{"formula": "MgCdSSe", "sg": "No. 160", "xc": "PET-OMAD-S (machine-learned potential)", "volume [Å³ per atom]": 20.0}
{"formula": "beryllium", "sg": "No. 194", "case": "(0001) plane strained biaxially by +0.8%", "xc": "PBEsol", "DOS near EF (about ±0.2 eV) [states/eV per atom]": 0.061, "strain energy per atom [meV per atom]": 1.047, "average of the two in-plane principal stresses (tension taken as positive) [GPa]": 2.726}
{"formula": "Pb2SSe", "case": "sheet, uniaxial strain εyy = -1%, y in-plane and ⊥ shortest lattice vector", "xc": "HSE06@PBE", "calculated VBM–CBM gap [eV]": 1.80}
{"formula": "Cu5NiSn2", "sg": "No. 6", "case": "+0.8% [001] uniaxial strain", "xc": "PET-OMat-S (machine-learned potential)", "volume [Å³ per atom]": 14.1}
{"formula": "Zn4Se3Te", "sg": "No. 156", "xc": "r2SCAN+D3(BJ)-ATM", "volume [Å³ per atom]": 23.9}
{"formula": "4H-ZnS", "sg": "P63mc", "xc": "PW91", "calculated VBM–CBM gap [eV]": 2.01, "observed": "band gap 3.85 eV (4H)"}
{"formula": "Li2Ag", "sg": "No. 191", "xc": "PBE", "heat of formation [eV atom⁻¹]": -0.18}
{"formula": "CdNi2O4", "sg": "Fd-3m", "case": "spins alternating (001) planes", "xc": "PBEsol", "magnetic moment per atom [μB/atom]": 0.15}
{"formula": "Cs2Nb2I3Br3", "sg": "No. 38", "case": "(001) in-plane biaxial strain of +1%, no out-of-plane cell relaxation", "xc": "HSE06@PBE", "calculated VBM–CBM gap [eV]": 1.45}
{"formula": "Ti3Ni4", "sg": "No. 148", "case": "+2.25% shear deformation between [11-20] and [1-100]", "xc": "LDA", "calculated VBM–CBM gap [eV]": 0.00}
{"formula": "Ni20B6Sn3", "sg": "Fm-3m", "case": "-3% uniaxial strain along [111]", "xc": "PET-OMat-S (machine-learned potential)", "strain energy per atom [meV per atom]": 6.644, "uniaxial stress (tension positive) [GPa]": -6.882}
{"formula": "lead(II) oxide", "sg": "No. 186", "xc": "rev-vdW-DF2", "energy relative to the Cmce phase [meV per atom]": 148.5}
{"formula": "niobium phosphide", "sg": "No. 187", "case": "pressurized to 2.5 GPa", "xc": "PBE", "DOS near EF (about ±0.2 eV) [states/eV per atom]": 0.257, "Fermi velocity averaged over the Fermi surface [10⁵ m/s]": 3.123}
{"formula": "pre-perovskite lead titanate", "sg": "No. 87", "case": "uniaxial [001] strain of +2%, laterally clamped", "xc": "PBE", "electron effective mass [m_e]": 1.07}
{"formula": "Co2Pt3Si10", "sg": "No. 139", "case": "pressurized to 6 GPa", "xc": "LAK", "calculated VBM–CBM gap [eV]": 0.00}
{"formula": "zinc tin nitride", "sg": "No. 187", "xc": "r2SCAN+rVV10", "density ρ [g/cc]": 6.046, "average nearest-neighbour interatomic distance [Å]": 1.979, "a [Å]": 3.429, "c [Å]": 5.723, "mean bond length between the Sn site and its 3 nearest neighbours [Å]": 1.979}
{"formula": "La2Co3Cu3", "sg": "No. 47", "case": "(001) plane strained biaxially by -1.2%", "xc": "LDA", "a [Å]": 3.571, "length of lattice vector b [Å]": 3.819, "c [Å]": 8.425, "density ρ [g/cc]": 9.324, "average nearest-neighbour interatomic distance [Å]": 2.621, "shortest Co–neighbor distance in the first coordination shell [Å]": 2.614}
{"formula": "cadmium chloride", "sg": "No. 166", "case": "+2% [11-20] uniaxial strain", "xc": "PBE+D3(BJ)", "remark": "without LO-TO splitting", "highest Γ-point phonon frequency [1/cm]": 222}
{"formula": "PtCoGeSi", "sg": "No. 6", "case": "(100) plane strained biaxially by -1.5%", "xc": "PBEsol", "calculated VBM–CBM gap [eV]": 0.00}
{"formula": "KNbO3", "sg": "P4mm", "case": "-0.75% uniaxial strain along [110]", "xc": "r2SCAN", "lowest optical-branch frequency at the BZ center (negative for an imaginary mode) [1/cm]": -98.73, "average high-frequency dielectric constant": 5.038, "zero-frequency electronic refractive index (directional average)": 2.244, "observed": "unstrained KNbO3 (Amm2): electronic permittivity 4.69, refractive index 2.33 (at 633 nm)"}
{"formula": "ZrPtS4", "sg": "No. 10", "case": "(100) plane strained biaxially by +1.5%", "xc": "vdW-DF2", "hole effective mass (harmonic mean over directions) [m_e]": 0.705}
{"formula": "CuAu-ordered Ga2PAs", "sg": "P-4m2", "xc": "PBE", "volume [Å³ per atom]": 22.2}
{"formula": "VPtS4", "sg": "No. 10", "case": "pressurized to 0.5 GPa", "xc": "PBE+D3(BJ)", "DOS near EF (about ±0.2 eV) [states/eV per atom]": 0.424, "spin polarization near the Fermi level [%]": 74.59, "largest atomic spin magnetic moment [Bohr magnetons]": 1.139}
{"formula": "marcasite-type ruthenium diantimonide", "case": "(100) plane strained biaxially by +1.5%", "xc": "PET-OMat-S (machine-learned potential)", "lowest optical-branch frequency at the BZ center (negative for an imaginary mode) [1/cm]": 87.98}
{"formula": "GeSi5", "sg": "No. 51", "case": "pressurized to 4.5 GPa", "xc": "PBE", "largest Ge–ligand distance in the first coordination shell [Å]": 2.385, "volumetric change [%]": -4.695}
{"formula": "YInN2", "sg": "No. 123", "xc": "PBEsol", "volume [Å³ per atom]": 13.6}
{"formula": "Ca3Ni8Al4", "sg": "P63mc", "xc": "PBE", "magnetic moment per atom [μB/atom]": 0.00}
{"formula": "face-centered cubic platinum", "xc": "PBE", "DOS near EF (about ±0.2 eV) [states/eV per atom]": 1.899, "Fermi velocity averaged over the Fermi surface [10⁵ m/s]": 4.014, "Hill-averaged shear modulus GH [GPa]": 53.99, "Hill-averaged Young's modulus [GPa]": 150.9, "c44 [GPa]": 63.82, "transverse sound velocity vt of the polycrystalline aggregate [km/s]": 1.614, "observed": "shear modulus 60.9 GPa (fcc, 298 K, annealed), Young's modulus 171 GPa (face-centered cubic), C44 73.4 GPa (single crystal, 300 K, inelastic X-ray scattering), transverse speed of sound 1.67 km/s (polycrystal, 293 K)"}
{"formula": "HfZr3Si4", "sg": "No. 6", "xc": "PET-MAD-S 1.6 (machine-learned potential)", "remark": "without LO-TO splitting", "highest Γ-point phonon frequency [1/cm]": 396}
{"formula": "Ba8Sb4OH2", "sg": "No. 139", "xc": "r2SCAN", "bulk elastic modulus [GPa]": 35}
{"formula": "4H-SiC", "sg": "P63mc", "case": "+1.6% uniaxial strain along [1-100]", "xc": "non-SCC DFTB (tight binding)", "lowest optical-branch frequency at the BZ center (negative for an imaginary mode) [1/cm]": 199.0}
{"formula": "Y2GeSiO7", "sg": "No. 8", "case": "+3% [001] uniaxial strain", "xc": "SevenNet-0 (machine-learned potential)", "volume [Å³ per atom]": 14.1}